Simulation summary

## MgLa2YO (P4/mmm)
DFT-r2SCAN results
lattice parameter a: 5.209 Å
c: 4.706 Å

## Zr3SSe5 (P31m), sheet, 2 layers
r2SCAN+D3(BJ) results
ionization energy: 6.08 eV

## β-manganese dioxide
DFT-PBEsol results
density of states within about 0.4 eV of the Fermi energy: 0.274 states/eV per atom
largest atomic spin magnetic moment: 2.135 Bohr magnetons
observed: ordered moment = 2.34 μB (rutile, for Mn, neutron scattering)

## MgAg6Al (P4/mmm, no. 123), Hg dopant on an Al site (HgAl), 1 in 4
DFT (LDA) results
density of states within about 0.4 eV of the Fermi energy: 0.286 states/eV per atom

## YScCu2 (P4/mmm, no. 123)
HISS results
density of states within about 0.2 eV of the Fermi energy: 0.494 states/eV per atom
average Fermi velocity: 5.664 10⁵ m/s

## Ga3B5N4As4 (Cm, no. 8), neutral antisite As on the B sublattice (AsB) (site 1 of 5), 32-atom cell
AM05 results
density of states within about 0.4 eV of the Fermi energy: 0.094 states/eV per atom

## ordered Sb2S0.5Te2.5 (Pm, no. 6)
rVV10 results
ΔEf: -0.14 eV atom⁻¹

## Ge7Si5 (Pm), neutral Ge-on-Si antisite (site 1 of 5), 24-atom cell
DFT-HSE06 results
calculated widest DOS gap near the Fermi level EF: 1.075 eV
calculated energy gap between occupied and unoccupied states: 1.075 eV

## (1 0 0)-oriented Sc5Sb4S surface (I4/mmm, no. 139), 4.0 Å film
DFT-PBEsol results
vacuum work function: 3.95 eV

## Cu6Al (R-3m, no. 166)
EAM (force field) results
volume per atom: 12.5 Å³/atom

## (0 1 0)-oriented diiron carbide surface (Pbcm, no. 57), 4.9 Å film
DFT-r2SCAN results
average nearest-neighbor distance: 1.887 Å
height difference between the highest and lowest nuclei in the film: 4.226 Å
min. internuclear distance: 1.830 Å

## (1 0 0)-oriented CaCu9Cd2 surface (P4/mbm, no. 127), 12.4 Å film
DFT-PBEsol results
surface energy: 1.49 J/m^2

## (1 0 0)-oriented La4Sn2O surface (I4/mmm, no. 139), 12.1 Å film
DFT-PBEsol results
vacuum work function: 2.75 eV

## Sc4NiPt3Se14 (R-3m)
mBEEF results
remark: doubtful: it includes the strain energy of another functional's geometry
ΔEf: -0.89 eV atom⁻¹

## Ce4Cu3PtIn2 (Amm2, no. 38)
PET-OMat-S (machine-learned potential) results
ΔEf: -0.45 eV atom⁻¹

## Te4As3PS2 (Cm, no. 8)
rVV10 results
incompressibility: 24 GPa

## ScPt2Zn (I4/mmm, no. 139), neutral antisite Pt on the Zn sublattice (PtZn), 32-atom cell
OFR2 results
density of states within about 0.4 eV of the Fermi energy: 0.295 states/eV per atom

## In3Te4 (R-3m), Sn substituting for In (site 1 of 2), 1 in 12
DFT-r2SCAN results
remark: doubtful: it includes the strain energy of another functional's geometry
ΔE_sub: 0.36 eV

## LaZr4Se8 (R-3m, no. 166), Hf dopant on a Zr site (HfZr) (site 2 of 2), 1 in 16
DFT-HSE06 results
remark: doubtful: it includes the strain energy of another functional's geometry
ΔE_sub: -0.08 eV

## Sc3Pd2In3 (P-62m, no. 189), Zn dopant on an In site (ZnIn), 1 in 9
DFT-r2SCAN results
remark: doubtful: the average over energy may be far from the value at the Fermi level itself, and can even change the other way
density of states within about 0.4 eV of the Fermi energy: 0.557 states/eV per atom

## PtAuGa2 (P-3m1)
DFT (LDA) results
density of states within about 0.4 eV of the Fermi energy: 0.365 states/eV per atom

## Zn4SSe2Te (Amm2, no. 38), neutral antisite Te on the Zn sublattice (TeZn) (next to 2 S and 2 Se), 32-atom cell
r2SCAN+D4 results
net μ_spin per cell: 2 Bohr magnetons
largest atomic spin magnetic moment: 0.674 Bohr magnetons

## (11-20)-oriented Zr2NiAsP surface (P6_3/mmc, no. 194), 5.7 Å film
DFT-PBEsol results
surface energy: 2.02 J/m^2

## Ni8Ge (I4/mmm, no. 139), Fe dopant on a Ni site (FeNi) (next to 1 Ge and 11 Ni), 1 in 24
r2SCAN+rVV10 results
density of states within about 0.4 eV of the Fermi energy: 0.993 states/eV per atom
spin polarisation in the vicinity of the Fermi level: -56.87 %
net μ_spin per cell: 14.13 Bohr magnetons
largest atomic spin magnetic moment: 3.100 Bohr magnetons